{"formula": "zinc-blende CdSe", "sg": "F-43m", "xc": "r2SCAN", "isotropic shear modulus [GPa]": 15.4, "isotropic Young's modulus [GPa]": 41.9, "elastic constant C11 [GPa]": 63.4, "elastic constant C12 [GPa]": 46.2, "elastic constant C13 [GPa]": 46.2, "elastic constant C33 [GPa]": 63.4, "observed": "CdSe (F-43m): Young's modulus 53 GPa (film, on GaSb (211)B substrate, nanoindentation); CdSe (P63mc): shear modulus 15.3 GPa"}
{"formula": "BeAl2O4", "sg": "Pnma", "xc": "PBE+D3", "isotropic shear modulus [GPa]": 153, "isotropic Young's modulus [GPa]": 373, "isotropic Poisson's ratio": 0.219, "elastic constant C11 [GPa]": 416, "elastic constant C12 [GPa]": 118, "elastic constant C13 [GPa]": 103, "observed": "shear modulus 160 GPa (single crystal, aggregate average of measured single-crystal elastic constants), Young's modulus 446 GPa, Poisson's ratio 0.3"}
{"formula": "Cr2AlC MAX phase", "sg": "P63/mmc", "xc": "revPBE", "isotropic shear modulus [GPa]": 127, "isotropic Young's modulus [GPa]": 304, "isotropic Poisson's ratio": 0.197, "elastic constant C11 [GPa]": 334, "elastic constant C12 [GPa]": 66.2, "elastic constant C13 [GPa]": 90.9, "observed": "shear modulus 121 GPa (ceramic), Young's modulus 288 GPa (sample of density 5.1 g/cm3), Poisson's ratio 0.2"}
{"formula": "Gd3Ga5O12", "sg": "Ia-3d", "xc": "vdW-DF2", "isotropic shear modulus [GPa]": 72.5, "isotropic Young's modulus [GPa]": 185, "isotropic Poisson's ratio": 0.276, "elastic constant C11 [GPa]": 228, "elastic constant C12 [GPa]": 92.3, "elastic constant C13 [GPa]": 92.3, "observed": "shear modulus 88.25 GPa (garnet, single crystal, 298 K, Hill average of single-crystal constants, adiabatic, ultrasonic pulse), Young's modulus 225 GPa (garnet, single crystal, average from measured elastic constants, Brillouin scattering), Poisson's ratio 0.28 (garnet, single crystal, average from measured elastic constants, Brillouin scattering), C11 287.03 GPa (garnet, single crystal, 293 K), C12 116.01 GPa (garnet, single crystal, 293 K)"}